Co3 Si1 (P6₃/mmc, No. 194), +3% equibiaxial strain in (10-10), other strain components zero by rSCAN → electronic density of states near the Fermi level (within about 0.2 eV) 1.012 states/eV per atom
Ti3Zn2Al (Cmmm) by SOGGA → volume per atom 15 A^3/atom
Pb3 Se2 Sn1 Te2 (R3m, No. 160) by GFN1-xTB (tight binding) → volume per atom 27 A^3/atom
Ge1 O8 Si2 Ti1 (Immm, No. 71), (001) biaxial strain, ε = +1.6% by r²SCAN → length of lattice vector a 5.672 Å, unit-cell edge length b 6.217 Å, c 6.173 Å, theoretical density 4.648 g cm⁻³, average distance from each atom to its closest neighbor 1.833 Å, shortest Ge nearest-neighbour distance 1.891 Å
Au2 Cd1 S4 Sn1 (I-42m, No. 121) by r²SCAN (remark: without LO-TO splitting) → ω_max(Γ) 316 cm⁻¹
Cu1 Ir1 Nb1 Ru1 (Pmmm, No. 47) by mBEEF → volume per atom 14 A^3/atom
As1 In1 S1 (P2₁/m, No. 11) by PET-OMat-S (machine-learned potential) → ΔEf -0.3 eV/atom
hexagonal LiO, under uniaxial strain of -0.5% in the [11-20] direction by r²SCAN → volume per atom 8 A^3/atom; vs experiment: unstrained LiO (P63/mmc): volume = 8.47 Å³/atom (diffraction)